Calculated properties

HSE06 hybrid DFT gives In2GeSiO7 (Cm) a calculated band gap of 4.23 eV.
RPBE predicts that La₂ScLuO₆ (#6) (+1% [001] uniaxial strain) has a calculated band gap of 3.78 eV.
DFT (PBEsol) gives anti-CdI2-type Ti₂O ((0001) biaxial strain, ε = -4.5%) a calculated band gap of 0.00 eV.
As measured, unstrained LiTaO3 (R3c) has a band gap of 4.71 eV (UV absorption edge). HSE06@PBE gives LiNbO3-type LiTaO₃ ((112̄0) biaxial strain, ε = +2.4%) a calculated band gap of 5.54 eV.
PW91 predicts that HfZr₃O₈ (#38) ((001) biaxial strain, ε = -3%) has a calculated band gap of 4.27 eV.
DFT (PBEsol) gives MgAl₂ZrO₆ (#123) a calculated band gap of 1.96 eV.
PW91 predicts that GeSb₂SeTe₃ (#44) has a calculated band gap of 0.00 eV.
In the lab, In2O3 (cubic bixbyite, Ia-3) shows a band gap of 2.7 eV (single crystal, photoemission). HSE03 predicts that In2O3 (Fdd2) has a calculated band gap of 1.66 eV.
HSE06@PBE predicts that LuAlN₂ (#141) (lattice fixed to that of YAlN₂) has a calculated band gap of 2.44 eV.
HSE06 hybrid DFT gives RbCuTe (#129) ((001) biaxial strain, ε = -0.5%) a calculated band gap of 1.16 eV.
PBE0@PBE predicts that GeSi2N4 (P21/m) (+2.4% uniaxial strain along [001]) has a calculated band gap of 5.51 eV.
B3LYP gives Ba3SnS4 (Pm-3m) a calculated band gap of 2.09 eV.
DFT (PBEsol) predicts that YCo₃ (#166) ((0001) biaxial strain, ε = -1.6%) has a calculated band gap of 0.00 eV.
MS2 predicts that LaBi2 (Cmmm) has a calculated band gap of 0.00 eV.
Experiment gives RuSi0.5Ge0.5 (alloy, P213) at ambient pressure a band gap of 0.2 eV (electrical transport). DFT (PBE) gives Ru₂GeSi (#4) (under 4.5 GPa) a calculated band gap of 0.17 eV.
Measurements on GaAl2N3 (alloy, P63mc) find a band gap of 4.87 eV (film, optical transmittance and reflectance). DFT (PBEsol) predicts that GaAl₂N₃ (#8) (Cm ordering, 50% unlike pairs) has a calculated band gap of 3.13 eV.
DFT (PBE) predicts that Cs₂PtAuO₆ (#225) (lattice fixed to that of Cs₂PtAuF₆) has a calculated band gap of 0.00 eV.
HSE06 hybrid DFT gives Mg₂ZrTiO₆ (#123) a calculated band gap of 2.45 eV.
optB88-vdW gives ZrHfO₄ (#115) a calculated band gap of 4.21 eV.
DFT-LDA gives InAg₃O₂ (#166) (under 7.5 GPa) a calculated band gap of 0.00 eV.
DFT (PBE) gives TaNb₂W₃C₅ (#8) ((010) biaxial strain, ε = -2%) a calculated band gap of 0.00 eV.
DFT-LDA predicts that LaIrPb₃ (#107) has a calculated band gap of 0.00 eV.
HSE06@PBE predicts that Hf₃ZrO₈ (#38) has a calculated band gap of 6.38 eV.
WC predicts that LaAg₂ (#191) has a calculated band gap of 0.00 eV.